Simulation summary

When Al$_\text{Ag}^{0}$ in Al$_{6}$Ag in C2/m, No. 12 (28-atom host supercell) is calculated with PBEsol, the electronic density of states near the Fermi level (within about 0.4 eV) is 0.360 states/eV per atom. When tetradymite-type Sb$_{2}$SeTe$_{2}$ is calculated with PET-OMAD-S+D3(BJ) (machine-learned potential), the cell volume per atom is 28.0 A^3/atom. Experiment gives Sb2SeTe2 (R-3m) a volume of 30.32 Å³/atom (302 K, diffraction). We ran LDA on an atomically thin sheet of Sn$_{8}$Te$_{3}$SSe$_{4}$ (remark: doubtful: the cell and its end members may not have kept one structure) and found that its mixing energy relative to isostructural Sn$_{2}$SSe and Sn$_{2}$TeSe sheets is 0.738 meV atom⁻¹. We ran HSE06 on the (11-20) surface plane of ordered LiCl$_{0.5}$Br$_{0.5}$ in P3m1, No. 156 (16.0 Å slab) and found that its conduction band minimum below the vacuum level is 1.57 eV. When W$_\text{Te}^{0}$ in WSeTe in P-6m2, No. 187 (biaxial ε$_{∥}$ = -0.5% on (0001), 24 atoms/cell) is calculated with rev-vdW-DF2, the mean radial displacement of the defect's first coordination shell (positive outward) is -0.244 angstrom and the maximum atomic displacement in the host lattice is 0.264 angstrom. We ran PBE+D3 on V$_\text{Al}^{0}$ (site 1 of 2) in AlGa$_{2}$Sb$_{3}$ in P3m1, No. 156 (36-atom host supercell) and found that its calculated energy gap between occupied and unoccupied states is 0.000 eV. When O$_\text{i}^{0}$ in ordered Ge$_{0.75}$Si$_{0.25}$O$_{2}$ in C2, No. 5 (24-atom host supercell) is calculated with PBE+D3(BJ), the calculated largest energy gap near the Fermi level is 3.067 eV and the calculated energy gap between occupied and unoccupied states is 3.067 eV. When SnGeBi4Te8 in C2/m is calculated with rVV10, the cell volume per atom is 34.7 A^3/atom. When InCa$_{2}$N in Cmcm, No. 63 is calculated with PBEsol, the D$_{calc}$ is 4.068 g/cm3, the ⟨d$_{NN}$⟩ is 2.494 angstrom, the lattice parameter along the a axis is 3.459 angstrom, the b lattice parameter is 19.99 angstrom, the length of lattice vector c is 4.934 angstrom and the average nearest-neighbor distance around In (CN = 13) is 3.492 angstrom. In experiments on it, a = 3.532, b = 20.204, c = 4.969 Å (diffraction, on the paper's own axes). In experiments on InCa2N (orthorhombic), the density is 3.915 g/cm³ (single crystal, 160 K, X-ray density from lattice parameters). We ran PET-MAD-S 1.6+D3(BJ) (machine-learned potential) on ordered Sb$_{2}$S$_{1.5}$Se$_{1.5}$ in Pm, No. 6 and found that its B$_{0}$ is 22 GPa. We ran MEAM (force field) on Fe$_{2}$Cr in Fmmm, No. 69 (remark: not the ground state) and found that its shear modulus (VRH average) is 85.70 GPa and its Young's modulus E in the Hill approximation is 222.7 GPa. We ran r²SCAN on the (0001) surface plane of low quartz (SiO$_{2}$) (12.7 Å slab) and found that its conduction band minimum below the vacuum level is 4.19 eV. As measured, SiO2 (amorphous) has an electron affinity of 0.9 eV (298 K).